Simulation summary

Formula, Symmetry, System, Theory, Remark, Result, experiment
CaC2N2Se2, C2/c, "+3.6% uniaxial strain along [010], other dimensions held", HSE06, -, lowest zone-centre optic mode frequency (negative when imaginary) 43.26 cm^-1, -
cubic RhZnSn, #216, -, SCAN+rVV10, -, mean atomic volume 18 Å³/atom, -
cubic AgGeSb, #198, -, PBEsol, -, lowest zone-centre optic mode frequency (negative when imaginary) 25.86 cm^-1, -
cubic Ba2TiPtO6, #225, -, r2SCAN, -, density 7.908 g/cc; mean NN distance 2.153 Å; lattice parameter a 8.018 Å; average distance from the Ti site to its 6 nearest neighbors 1.976 Å, -
orthorhombic BaSrCa2Ge2, #31, -, HSE06, without LO-TO splitting, highest optical phonon frequency at Γ 191 cm^-1, -
rock-salt InP, #225, -0.75% uniaxial strain along [111], M06-SX, -, calculated VBM–CBM gap 0.0 eV, unstrained InP (F-43m): band gap 1.35 eV (300 K)
tetragonal CsKIn2Pb2, #99, +3.38% shear strain between [100] and [001], r2SCAN, -, energy relative to the unstrained structure 0.700 meV/atom; shearing stress (τ) 0.171 GPa, -
tetragonal VMoTaO6, #102, -, MS0, "not the ground state; doubtful: the run may have ended in a false, metastable or unconverged electronic or spin state", net magnetization 0.3 Bohr magnetons per atom, -
orthorhombic Nb3C, #63, -, PET-OMat-S (machine-learned potential), -, lowest zone-centre optic mode frequency (negative when imaginary) 118.5 cm^-1, -
tetragonal Pd5GeSi4, #123, on the lattice of Ru5GeSi4, TM, doubtful, electronic density of states near the Fermi level (within about 0.2 eV) 0.301 states/eV per atom, -
orthorhombic YPb2, #63, -0.75% biaxial strain in the (100) plane, PET-MAD-S 1.6 (machine-learned potential), -, lowest zone-centre optic mode frequency (negative when imaginary) 28.96 cm^-1, -
rhombohedral VFe4AlSi2, #166, -2.25% biaxial strain in the (10-10) plane, HSE06, -, lattice parameter a 3.915 Å; lattice constant c 18.71 Å; density 7.300 g/cc; mean NN distance 2.331 Å; min. V–1NN distance 2.314 Å; maximum distance from V to its first-shell neighbors 2.398 Å, -
rhombohedral HgCd3STe3, #160, -, OFR2, -, E_form -0.4 eV per atom, -
tetragonal Ta2SiP, #99, -, r2SCAN-L, -, mean atomic volume 16 Å³/atom, -
cubic perovskite BaFeO3, -, "+2.4% biaxial strain in the (111) plane, other dimensions held", PBEsol, -, net magnetization 0.7 Bohr magnetons per atom, "unstrained BaFeO3 (cubic perovskite, Pm-3m): saturation moment per atom 0.7 μB (powder, in a saturating field, magnetisation)"
hexagonal V4InAlC2, #187, -, PBEsol, -, elastic stiffness constant C33 311.9 GPa; elastic stiffness constant C44 134.9 GPa; Poisson's ratio (Voigt–Reuss–Hill average) 0.209; polycrystalline longitudinal sound velocity 7.462 km s⁻¹; polycrystalline transverse sound velocity 4.527 km s⁻¹; Debye temperature from elastic constants 644.5 K, -
cubic Mo3W, #223, on the lattice of Ta3W, LDA, -, calculated VBM–CBM gap 0.0 eV, -
fcc Pd, -, -0.8% biaxial strain in the (110) plane, PBEsol+DMFT, -, largest paramagnetic-state d-shell local moment at long times 0.131 μ_B; highest instantaneous on-site magnetic moment of the d electrons 0.733 μ_B; mass enhancement factor 1.283, -
Li2ZnGeS4, I-42m, on the lattice of Li2ZnGeSe4, HSE06, -, calculated VBM–CBM gap 2.8 eV, "unstrained Li2ZnGeS4 (α, orthorhombic): band gap 4.07 eV"
orthorhombic LaYCo, #71, -, PET-OMat-S (machine-learned potential), -, lowest zone-centre optic mode frequency (negative when imaginary) 38.46 cm^-1, -
orthorhombic Ti4N, #65, -, PBEsol+DMFT, -, largest paramagnetic-state d-shell local moment at long times 0.143 μ_B; highest instantaneous on-site magnetic moment of the d electrons 1.630 μ_B; mass enhancement factor 1.232, -
orthorhombic Pb2SnSTeSe, #44, -, LAK, -, me* 0.22 m_0, -
trigonal CaLaGa2Si2, #164, -, HSE06, -, mean atomic volume 22 Å³/atom, -
hexagonal ScPdGa, #187, -, PBEsol, -, electronic density of states near the Fermi level (within about 0.2 eV) 0.583 states/eV per atom; avg. Fermi velocity vF 4.430 10⁵ m/s; shear modulus (VRH average) 41.90 GPa; Young's modulus (Voigt–Reuss–Hill average) 111.8 GPa; elastic stiffness constant C11 218.5 GPa; elastic stiffness constant C12 131.8 GPa, -
tetragonal YNb2Al4, #139, -, PBEsol, -, compression modulus 119 GPa, -
tetragonal Sr2SeF2, #139, -, PET-MAD-S 1.6+D3(BJ) (machine-learned potential), -, "lowest zone-centre optic mode frequency (negative when imaginary) 102.3 cm^-1; mean phonon thermal conductivity κph at a temperature of 300 K 6.149 W/m-K; κL (⊥ c, 300 K) 7.402 W/m-K; c-axis lattice thermal conductivity at 300 K 3.642 W/m-K; Tr(κL)/3 at 300 K with zero isotopic mass variance 6.261 W/m-K", -
tetragonal NbNi2Zn, #123, -, vdW-DF-cx, -, electronic density of states near the Fermi level (within about 0.2 eV) 0.574 states/eV per atom; avg. Fermi velocity vF 4.169 10⁵ m/s, -
monoclinic HfSe3, #11, -0.75% uniaxial strain along [010], r2SCAN+D3(BJ), -, lattice parameter a 5.404 Å; unit-cell parameter b 3.696 Å; lattice constant c 9.480 Å; density 7.350 g/cc; mean NN distance 2.529 Å; min. Hf–1NN distance 2.702 Å, "HfSe3 (P21/m): a = 5.379 Å (295 K, powder X-ray diffraction, on the paper's own axes)"
AuSi, Pnma, -, r2SCAN, -, mean atomic volume 19 Å³/atom, -
B1 GaN, -, -3% biaxial strain in the (111) plane, HSE06, -, mean atomic volume 9 Å³/atom, unstrained GaN (P63mc): volume 11.52 Å³/atom (diffraction)
tetragonal MnAgZnIn, #99, -, r2SCAN+SOC, -, largest local magnetic moment (spin contribution) 3.723 μ_B; largest orbital moment magnitude on any atom 0.006 μ_B, -
MgLaPd2Al, I-4m2, -, HSE06, -, lowest zone-centre optic mode frequency (negative when imaginary) 81.28 cm^-1, -